Calculated properties

Crystal	Space group	System	observed	Functional	Result
hexagonal molybdenum mononitride	P6_3/mmc	-	-	r²SCAN	r2SCAN resistivity of a square wire of width 8 nm at 300 K, including any spin-orbit correction 19.3 μΩ-cm; r2SCAN Drude scattering time τ of electrons at 300 K, including any SOC correction 5.6 fs; r2SCAN Ziman electron-phonon resistivity at 77 K, SOC-corrected where applicable 2.17 μΩ-cm; ħω_p (r2SCAN, incl. any SOC correction) 6.83 eV; relative increase in electron-phonon resistivity with temperature at 300 K in r²SCAN (spin-orbit correction included, if any) 0.406 % per K; electrical resistivity anisotropy ratio (max/min) 4.13
rhombohedral YSc2Zn9	R-3m	-	-	r²SCAN	r2SCAN resistivity of a square wire of width 8 nm at 300 K, including any spin-orbit correction 33.1 μΩ-cm; Drude scattering time τ at 300 K 9.6 fs; r2SCAN Ziman electron-phonon resistivity at 77 K, SOC-corrected where applicable 3.81 μΩ-cm; r2SCAN plasma frequency 4.68 eV; relative increase in electron-phonon resistivity with temperature at 300 K in r²SCAN (spin-orbit correction included, if any) 0.358 % per K; r2SCAN electrical resistivity anisotropy ratio (max/min, including any SOC correction) 1.16
orthorhombic Sc4AsS3	Cmmm	spin-orbit: if heavy	-	r²SCAN	r2SCAN resistivity of a square wire of width 8 nm at 300 K, including any spin-orbit correction 35.3 μΩ-cm
ScZrN	P-6m2	-	-	r²SCAN	r2SCAN resistivity of a square wire of width 8 nm at 300 K, including any spin-orbit correction 64.1 μΩ-cm; r2SCAN Drude scattering time τ of electrons at 300 K, including any SOC correction 21.7 fs; r2SCAN Ziman electron-phonon resistivity at 77 K, SOC-corrected where applicable 7.91 μΩ-cm; ħω_p (r2SCAN, incl. any SOC correction) 2.16 eV; relative increase in electron-phonon resistivity with temperature at 300 K in r²SCAN (spin-orbit correction included, if any) 0.378 % per K; r2SCAN electrical resistivity anisotropy ratio (max/min, including any SOC correction) 3.79
orthorhombic CaNi3Zn2	Cmmm	spin-orbit: if heavy	-	r²SCAN	r2SCAN resistivity of a square wire of width 8 nm at 300 K, including any spin-orbit correction 25.6 μΩ-cm
orthorhombic lanthanum monogermanide	Cmcm	-	-	r²SCAN	r2SCAN resistivity of a square wire of width 8 nm at 300 K, including any spin-orbit correction 68.0 μΩ-cm; r2SCAN Drude scattering time τ of electrons at 300 K, including any SOC correction 8.5 fs; resistivity due to phonon scattering at 77 K, calculated with Ziman's formula 12.30 μΩ-cm; ħω_p (r2SCAN, incl. any SOC correction) 2.96 eV; relative increase in electron-phonon resistivity with temperature at 300 K in r²SCAN (spin-orbit correction included, if any) 0.350 % per K; r2SCAN electrical resistivity anisotropy ratio (max/min, including any SOC correction) 1.63
tetragonal V3Rh2	I4/mmm	-	-	r²SCAN	r2SCAN resistivity of a square wire of width 8 nm at 300 K, including any spin-orbit correction 46.1 μΩ-cm; r2SCAN Drude scattering time τ of electrons at 300 K, including any SOC correction 5.8 fs; resistivity due to phonon scattering at 77 K, calculated with Ziman's formula 6.84 μΩ-cm; ħω_p (r2SCAN, incl. any SOC correction) 4.25 eV; relative increase in electron-phonon resistivity with temperature at 300 K in r²SCAN (spin-orbit correction included, if any) 0.371 % per K; r2SCAN electrical resistivity anisotropy ratio (max/min, including any SOC correction) 2.08
tetragonal Ag5Zn4	I4/mmm	-	-	r²SCAN	r2SCAN resistivity of a square wire of width 8 nm at 300 K, including any spin-orbit correction 15.0 μΩ-cm; r2SCAN Drude scattering time τ of electrons at 300 K, including any SOC correction 10.0 fs; r2SCAN Ziman electron-phonon resistivity at 77 K, SOC-corrected where applicable 1.33 μΩ-cm; ħω_p (r2SCAN, incl. any SOC correction) 8.81 eV; relative increase in electron-phonon resistivity with temperature at 300 K in r²SCAN (spin-orbit correction included, if any) 0.344 % per K; electrical resistivity anisotropy ratio (max/min) 1.07
A15 V3As	Pm-3n	-	-	r²SCAN	r2SCAN resistivity of a square wire of width 8 nm at 300 K, including any spin-orbit correction 101.6 μΩ-cm; r2SCAN Drude scattering time τ of electrons at 300 K, including any SOC correction 12.6 fs; r2SCAN Ziman electron-phonon resistivity at 77 K, SOC-corrected where applicable 5.51 μΩ-cm; ħω_p (r2SCAN, incl. any SOC correction) 2.27 eV; relative increase in electron-phonon resistivity with temperature at 300 K in r²SCAN (spin-orbit correction included, if any) 0.408 % per K; r2SCAN electrical resistivity anisotropy ratio (max/min, including any SOC correction) 1.00
rhombohedral LaYZnAl3	R3m	spin-orbit: if heavy	-	r²SCAN	r2SCAN resistivity of a square wire of width 8 nm at 300 K, including any spin-orbit correction 60.9 μΩ-cm
Sc3Ru3BP2	P-62m	-	-	r²SCAN	r2SCAN resistivity of a square wire of width 8 nm at 300 K, including any spin-orbit correction 20.2 μΩ-cm; r2SCAN Drude scattering time τ of electrons at 300 K, including any SOC correction 18.6 fs; r2SCAN Ziman electron-phonon resistivity at 77 K, SOC-corrected where applicable 4.13 μΩ-cm; ħω_p (r2SCAN, incl. any SOC correction) 2.66 eV; relative increase in electron-phonon resistivity with temperature at 300 K in r²SCAN (spin-orbit correction included, if any) 0.400 % per K; r2SCAN electrical resistivity anisotropy ratio (max/min, including any SOC correction) 14.17
cubic ScRu2Al	Fm-3m	spin-orbit: if heavy	-	r²SCAN	r2SCAN resistivity of a square wire of width 8 nm at 300 K, including any spin-orbit correction 26.5 μΩ-cm
Ni3Cd2In	P6/mmm	-	-	r²SCAN	r2SCAN resistivity of a square wire of width 8 nm at 300 K, including any spin-orbit correction 19.9 μΩ-cm; r2SCAN Drude scattering time τ of electrons at 300 K, including any SOC correction 22.4 fs; r2SCAN Ziman electron-phonon resistivity at 77 K, SOC-corrected where applicable 2.21 μΩ-cm; ħω_p (r2SCAN, incl. any SOC correction) 4.23 eV; relative increase in electron-phonon resistivity with temperature at 300 K in r²SCAN (spin-orbit correction included, if any) 0.354 % per K; electrical resistivity anisotropy ratio (max/min) 2.45
rhombohedral PdAl4Si	R-3m	-	-	r²SCAN	r2SCAN resistivity of a square wire of width 8 nm at 300 K, including any spin-orbit correction 22.1 μΩ-cm; r2SCAN Drude scattering time τ of electrons at 300 K, including any SOC correction 9.3 fs; r2SCAN Ziman electron-phonon resistivity at 77 K, SOC-corrected where applicable 2.03 μΩ-cm; ħω_p (r2SCAN, incl. any SOC correction) 6.01 eV; temperature coefficient of the phonon-limited resistivity at 300 K 0.381 % per K; r2SCAN electrical resistivity anisotropy ratio (max/min, including any SOC correction) 2.57
rhombohedral MgZr2	R-3m	-	-	r²SCAN	r2SCAN resistivity of a square wire of width 8 nm at 300 K, including any spin-orbit correction 56.6 μΩ-cm; r2SCAN Drude scattering time τ of electrons at 300 K, including any SOC correction 7.1 fs; r2SCAN Ziman electron-phonon resistivity at 77 K, SOC-corrected where applicable 11.25 μΩ-cm; ħω_p (r2SCAN, incl. any SOC correction) 3.45 eV; relative increase in electron-phonon resistivity with temperature at 300 K in r²SCAN (spin-orbit correction included, if any) 0.348 % per K; electrical resistivity anisotropy ratio (max/min) 5.24
monoclinic Ti4CuGa3Ge2	P2/m	spin-orbit: if heavy	-	r²SCAN	r2SCAN resistivity of a square wire of width 8 nm at 300 K, including any spin-orbit correction 50.3 μΩ-cm
tetragonal ScMg2Rh3	P4/mmm	spin-orbit: if heavy	-	r²SCAN	r2SCAN resistivity of a square wire of width 8 nm at 300 K, including any spin-orbit correction 12.5 μΩ-cm
hexagonal TbPdAl	P-62m	-	-	r²SCAN	r2SCAN resistivity of a square wire of width 8 nm at 300 K, including any spin-orbit correction 28.3 μΩ-cm; r2SCAN Drude scattering time τ of electrons at 300 K, including any SOC correction 8.7 fs; resistivity due to phonon scattering at 77 K, calculated with Ziman's formula 7.14 μΩ-cm; ħω_p (r2SCAN, incl. any SOC correction) 3.83 eV; relative increase in electron-phonon resistivity with temperature at 300 K in r²SCAN (spin-orbit correction included, if any) 0.354 % per K; r2SCAN electrical resistivity anisotropy ratio (max/min, including any SOC correction) 2.59
Ti3SiN2	P63/mmc	-	-	r²SCAN	r2SCAN resistivity of a square wire of width 8 nm at 300 K, including any spin-orbit correction 65.4 μΩ-cm; Drude scattering time τ at 300 K 9.24 fs; r2SCAN Ziman electron-phonon resistivity at 77 K, SOC-corrected where applicable 3.96 μΩ-cm; r2SCAN plasma frequency 3.17 eV; relative increase in electron-phonon resistivity with temperature at 300 K in r²SCAN (spin-orbit correction included, if any) 0.447 % per K; r2SCAN electrical resistivity anisotropy ratio (max/min, including any SOC correction) 1.24
L12 ScRh3	-	-	-	r²SCAN	r2SCAN resistivity of a square wire of width 8 nm at 300 K, including any spin-orbit correction 24.8 μΩ-cm; Drude scattering time τ at 300 K 9.7 fs; r2SCAN Ziman electron-phonon resistivity at 77 K, SOC-corrected where applicable 2.12 μΩ-cm; r2SCAN plasma frequency 5.99 eV; relative increase in electron-phonon resistivity with temperature at 300 K in r²SCAN (spin-orbit correction included, if any) 0.362 % per K; r2SCAN electrical resistivity anisotropy ratio (max/min, including any SOC correction) 1.00
Ti3SiC2	P63/mmc	-	-	r²SCAN	r2SCAN resistivity of a square wire of width 8 nm at 300 K, including any spin-orbit correction 32.6 μΩ-cm; Drude scattering time τ at 300 K 14.2 fs; r2SCAN Ziman electron-phonon resistivity at 77 K, SOC-corrected where applicable 1.69 μΩ-cm; r2SCAN plasma frequency 4.28 eV; relative increase in electron-phonon resistivity with temperature at 300 K in r²SCAN (spin-orbit correction included, if any) 0.440 % per K; r2SCAN electrical resistivity anisotropy ratio (max/min, including any SOC correction) 1.34
orthorhombic Ti2AlGe3	Pmmn	spin-orbit: if heavy	-	r²SCAN	r2SCAN resistivity of a square wire of width 8 nm at 300 K, including any spin-orbit correction 29.6 μΩ-cm
Mg3FeAl9Si5	P-62m	-	-	r²SCAN	r2SCAN resistivity of a square wire of width 8 nm at 300 K, including any spin-orbit correction 78.8 μΩ-cm; r2SCAN Drude scattering time τ of electrons at 300 K, including any SOC correction 10.5 fs; r2SCAN Ziman electron-phonon resistivity at 77 K, SOC-corrected where applicable 6.26 μΩ-cm; ħω_p (r2SCAN, incl. any SOC correction) 3.06 eV; temperature coefficient of the phonon-limited resistivity at 300 K 0.386 % per K; r2SCAN electrical resistivity anisotropy ratio (max/min, including any SOC correction) 1.18
C40 TiSi2	P6222	-	-	r²SCAN	r2SCAN resistivity of a square wire of width 8 nm at 300 K, including any spin-orbit correction 23.7 μΩ-cm; r2SCAN Drude scattering time τ of electrons at 300 K, including any SOC correction 14.1 fs; resistivity due to phonon scattering at 77 K, calculated with Ziman's formula 0.87 μΩ-cm; ħω_p (r2SCAN, incl. any SOC correction) 5.04 eV; relative increase in electron-phonon resistivity with temperature at 300 K in r²SCAN (spin-orbit correction included, if any) 0.424 % per K; r2SCAN electrical resistivity anisotropy ratio (max/min, including any SOC correction) 1.41
tetragonal YZr4Ru5	P4/mmm	-	-	r²SCAN	r2SCAN resistivity of a square wire of width 8 nm at 300 K, including any spin-orbit correction 25.4 μΩ-cm; r2SCAN Drude scattering time τ of electrons at 300 K, including any SOC correction 40.5 fs; r2SCAN Ziman electron-phonon resistivity at 77 K, SOC-corrected where applicable 0.86 μΩ-cm; ħω_p (r2SCAN, incl. any SOC correction) 4.45 eV; relative increase in electron-phonon resistivity with temperature at 300 K in r²SCAN (spin-orbit correction included, if any) 0.366 % per K; r2SCAN electrical resistivity anisotropy ratio (max/min, including any SOC correction) 1.27
monoclinic Zr5N6	C2/m	-	-	r²SCAN	r2SCAN resistivity of a square wire of width 8 nm at 300 K, including any spin-orbit correction 55.6 μΩ-cm; r2SCAN Drude scattering time τ of electrons at 300 K, including any SOC correction 5.6 fs; resistivity due to phonon scattering at 77 K, calculated with Ziman's formula 3.62 μΩ-cm; ħω_p (r2SCAN, incl. any SOC correction) 4.53 eV; relative increase in electron-phonon resistivity with temperature at 300 K in r²SCAN (spin-orbit correction included, if any) 0.442 % per K; r2SCAN electrical resistivity anisotropy ratio (max/min, including any SOC correction) 1.32
C14 Nb2Co3Si	-	-	-	r²SCAN	r2SCAN resistivity of a square wire of width 8 nm at 300 K, including any spin-orbit correction 120.2 μΩ-cm; r2SCAN Drude scattering time τ of electrons at 300 K, including any SOC correction 4.3 fs; resistivity due to phonon scattering at 77 K, calculated with Ziman's formula 21.03 μΩ-cm; ħω_p (r2SCAN, incl. any SOC correction) 3.05 eV; relative increase in electron-phonon resistivity with temperature at 300 K in r²SCAN (spin-orbit correction included, if any) 0.358 % per K; r2SCAN electrical resistivity anisotropy ratio (max/min, including any SOC correction) 1.19
trigonal TiVGaC	P-3m1	-	-	r²SCAN	r2SCAN resistivity of a square wire of width 8 nm at 300 K, including any spin-orbit correction 55.7 μΩ-cm; r2SCAN Drude scattering time τ of electrons at 300 K, including any SOC correction 22.0 fs; resistivity due to phonon scattering at 77 K, calculated with Ziman's formula 3.20 μΩ-cm; ħω_p (r2SCAN, incl. any SOC correction) 2.64 eV; relative increase in electron-phonon resistivity with temperature at 300 K in r²SCAN (spin-orbit correction included, if any) 0.418 % per K; r2SCAN electrical resistivity anisotropy ratio (max/min, including any SOC correction) 1.19
orthorhombic Pd8InGe2	Immm	-	-	r²SCAN	r2SCAN resistivity of a square wire of width 8 nm at 300 K, including any spin-orbit correction 21.5 μΩ-cm; r2SCAN Drude scattering time τ of electrons at 300 K, including any SOC correction 17.6 fs; r2SCAN Ziman electron-phonon resistivity at 77 K, SOC-corrected where applicable 2.20 μΩ-cm; ħω_p (r2SCAN, incl. any SOC correction) 4.94 eV; relative increase in electron-phonon resistivity with temperature at 300 K in r²SCAN (spin-orbit correction included, if any) 0.349 % per K; r2SCAN electrical resistivity anisotropy ratio (max/min, including any SOC correction) 1.62
orthorhombic Y2Ni3Si5	Ibam	-	-	r²SCAN	r2SCAN resistivity of a square wire of width 8 nm at 300 K, including any spin-orbit correction 37.0 μΩ-cm; r2SCAN Drude scattering time τ of electrons at 300 K, including any SOC correction 18.6 fs; r2SCAN Ziman electron-phonon resistivity at 77 K, SOC-corrected where applicable 2.50 μΩ-cm; ħω_p (r2SCAN, incl. any SOC correction) 3.37 eV; relative increase in electron-phonon resistivity with temperature at 300 K in r²SCAN (spin-orbit correction included, if any) 0.398 % per K; electrical resistivity anisotropy ratio (max/min) 1.85
tetragonal La5As4S	I4/m	spin-orbit: if heavy	-	r²SCAN	r2SCAN resistivity of a square wire of width 8 nm at 300 K, including any spin-orbit correction 56.7 μΩ-cm
WC-type VN	P-6m2	-	VN (Fm-3m): plasma energy = 6.4 eV (film, 300 nm, spectroscopic ellipsometry)	r²SCAN	r2SCAN resistivity of a square wire of width 8 nm at 300 K, including any spin-orbit correction 86.0 μΩ-cm; r2SCAN Drude scattering time τ of electrons at 300 K, including any SOC correction 96.0 fs; r2SCAN Ziman electron-phonon resistivity at 77 K, SOC-corrected where applicable 0.62 μΩ-cm; r2SCAN plasma frequency 1.61 eV; relative increase in electron-phonon resistivity with temperature at 300 K in r²SCAN (spin-orbit correction included, if any) 0.579 % per K; r2SCAN electrical resistivity anisotropy ratio (max/min, including any SOC correction) 1.10